Computed values

With hybrid DFT (HSE06), we obtain for YFe (P63/mmc) a C$_{13}$ of 45.30 GPa, a C$_{33}$ of 244.4 GPa, a C$_{44}$ of 33.90 GPa, a Hill-averaged Poisson ratio of 0.288, a longitudinal sound speed in the polycrystalline material of 5.143 km s⁻¹ and a transverse elastic wave velocity in the polycrystal of 2.806 km s⁻¹.
Calculations on CdCuTlS$_{2}$ (P2/c) with PET-MAD-S 1.6 (machine-learned potential) yield a lowest zone-center optical phonon frequency (negative if imaginary) of 31.63 cm⁻¹.
Calculations on Cd$_{2}$Cu$_{3}$AsO$_{6}$ (C2/m) with MACE-MPA-0 (machine-learned potential) (remark: without LO-TO splitting) yield a highest phonon wavenumber at q = 0 (without LO–TO splitting) of 617 cm⁻¹.
With PET-OMAD-S (machine-learned potential), we obtain for α-magnesium pyrovanadate (-3% uniaxial deformation along [010]) a lowest zone-center optical phonon frequency (negative if imaginary) of 107.1 cm⁻¹.
Calculations on GdInS2 (R-3m) with MS-B86bl yield a hole conductivity effective mass (directional harmonic mean) of 0.294 m0 and a largest on-site spin moment of 6.826 μB.
With LAK, we obtain for Ti$_{6}$C$_{5}$Se (C2/m) (remark: doubtful: it includes the strain energy of another functional's geometry) a formation enthalpy of -0.82 eV atom⁻¹.
With r2SCAN+rVV10+SOC, we obtain for VMo2O8 (P-3m1) a DOS within ~0.4 eV of E$_{F}$ of 0.208 states/eV per atom, a largest on-site spin moment of 0.905 μB and a maximum magnitude of the site-projected orbital moment of 0.036 μB.
Calculations on U$_{2}$SbN$_{2}$ (P-3m1) with DFT (PBEsol) (remark: doubtful) yield a largest on-site spin moment of 1.090 μB.
Calculations on Sr$_{2}$Ca$_{2}$AsBiO (I4mm) with PBE0-1/3 yield a theoretical band gap E$_{g}$ of 2.71 eV.
With r2SCAN+D3(BJ), we obtain for ZrHf$_{2}$Se$_{4}$Te$_{2}$ (P-3m1) (+1% equibiaxial strain in (0001)) (remark: doubtful: the gap is so narrow that the bands may be crossed or inverted) a theoretical band gap E$_{g}$ of 0.04 eV.
With hybrid DFT (HSE06), we obtain for BiAuSr (I4$_{1}$md) (remark: doubtful: it includes the strain energy of another functional's geometry) an energy per atom referenced to the P-6m2 structure of 39.47 meV/atom.
Calculations on zinc blende aluminum nitride (applied [110]–[001] shear of +1.5%) with MGGAC (remark: doubtful) yield an electron effective mass m* of 0.38 m0.
With PET-OMat-S (machine-learned potential), we obtain for Au3Cu (Pm-3m) an average volume per atom of 16.5 A^3/atom. As measured, it has a volume of 15.76 Å³/atom (diffraction).
With hybrid DFT (HSE06), we obtain for MgNa$_{2}$H$_{4}$ (I4/mmm) (remark: doubtful) a hole conductivity effective mass (directional harmonic mean) of 0.957 m0, a C$_{11}$ of 62.26 GPa, a Hill-averaged Poisson ratio of 0.195, a transverse elastic wave velocity in the polycrystal of 4.138 km s⁻¹ and a Debye temperature (elastic) of 588.5 K.
Calculations on W$_{2}$V$_{3}$ (R-3m) with DFT (LDA) yield a DOS within ~0.2 eV of E$_{F}$ of 1.085 states/eV per atom.
With hybrid DFT (HSE06), we obtain for Pb2SrCaSe4 (P2/m) an average volume per atom of 29.2 A^3/atom.